{"formula": "lawrencite (FeCl2)", "xc": "vdW-DF-cx", "E_f [eV/atom]": -0.85, "lab value": "formation enthalpy -341.8 kJ/mol (lawrencite, 298 K)"}
{"formula": "TiCoSn", "sg": "F-43m", "xc": "AM05", "E_f [eV/atom]": -0.34}
{"formula": "CdCl2-type NiCl2", "sg": "R-3m, #166", "xc": "optB86b-vdW", "E_f [eV/atom]": -0.81, "lab value": "formation enthalpy -305.3 kJ/mol (298 K)"}
{"formula": "orthorhombic Sb2Se3", "sg": "Pnma", "xc": "HSE06, corrected for spin-orbit coupling", "E_f [eV/atom]": -0.26, "lab value": "formation enthalpy -127.7 kJ/mol (298 K)"}
{"formula": "CdI2-type CoBr2", "xc": "optB88-vdW", "E_f [eV/atom]": -0.34, "lab value": "formation enthalpy -55 kcal/mol (CdI2 type)"}
{"formula": "Ba6SbB3S12", "sg": "P21/c, #14", "xc": "BEEF-vdW", "E_f [eV/atom]": -1.50}
{"formula": "K2Hg(CN)4", "sg": "Fd-3m, #227", "xc": "HSE06+D3", "E_f [eV/atom]": 0.04, "lab value": "formation enthalpy -32.2 kJ/mol, or -0.0303 eV/atom"}
{"formula": "TlAsSe2", "sg": "P21/c, #14", "xc": "revPBE", "remark": "it relaxed far from the starting structure", "E_f [eV/atom]": -0.24}
{"formula": "Au2HfAl", "sg": "Fm-3m, #225", "xc": "PET-MAD (a learned potential that was trained on r2SCAN), at its own relaxed structure and not DFT's", "E_f [eV/atom]": -0.51}
{"formula": "RbSb", "sg": "P212121", "xc": "PBE0", "E_f [eV/atom]": -0.51, "lab value": "formation enthalpy -100 kJ/mol (298.15 K, National Bureau of Standards selected value)"}
{"formula": "Heusler Pd2HfAl", "sg": "Fm-3m", "xc": "r2SCAN, corrected for spin-orbit coupling", "E_f [eV/atom]": -0.83}
{"formula": "LaV2Al20", "sg": "Fd-3m", "xc": "revPBE", "E_f [eV/atom]": -0.21}
{"formula": "ferruccite (NaBF4)", "sg": "Cmcm", "xc": "optB86b-vdW", "E_f [eV/atom]": -3.05, "lab value": "formation enthalpy -1843.5 kJ/mol (298 K)"}
{"formula": "PbBiO2Cl", "sg": "Cmcm", "xc": "PBE0", "E_f [eV/atom]": -1.27}
{"formula": "Rh2Si", "sg": "Pnma, #62", "xc": "r2SCAN-L", "E_f [eV/atom]": -0.64}
{"formula": "LuAu2", "sg": "I4/mmm", "xc": "r2SCAN+D4", "E_f [eV/atom]": -0.92}
{"formula": "CaTi2O4-type MgCr2O4", "xc": "vdW-DF3-opt2", "E_f [eV/atom]": -2.33, "lab value": "MgCr2O4 (Fd-3m): formation enthalpy -1778 kJ/mol, or -2.6322 eV/atom (298 K)"}
{"formula": "CuCd(SeO3)2", "sg": "P21/c, #14", "xc": "HSE06", "E_f [eV/atom]": -0.89}
{"formula": "paraelectric SbSI", "sg": "Pnma, #62", "xc": "r2SCAN", "E_f [eV/atom]": -0.37, "lab value": "SbSI (phase not stated): formation enthalpy -25.4 kcal/mol (vapour pressure measurement)"}
{"formula": "Hg3AsS4Cl", "sg": "P63mc, #186", "xc": "PBE+D3", "E_f [eV/atom]": -0.28}
{"formula": "Co2MnSn", "sg": "Fm-3m, #225", "xc": "optB88-vdW", "E_f [eV/atom]": -0.07, "lab value": "formation enthalpy -62.41 kJ/mol, or -0.1617 eV/atom (powder, 298 K, high-temperature direct synthesis calorimetry)"}
{"formula": "NbPt3", "sg": "P21/m, #11", "xc": "r2SCANh", "E_f [eV/atom]": -0.78}
{"formula": "NaCl-type CeS", "xc": "r2SCAN+D3", "E_f [eV/atom]": -2.35, "lab value": "formation enthalpy -468 kJ/mol (298 K, solution calorimetry)"}
{"formula": "Ca2Ta2O7", "sg": "C2", "xc": "RPBE", "E_f [eV/atom]": -2.87}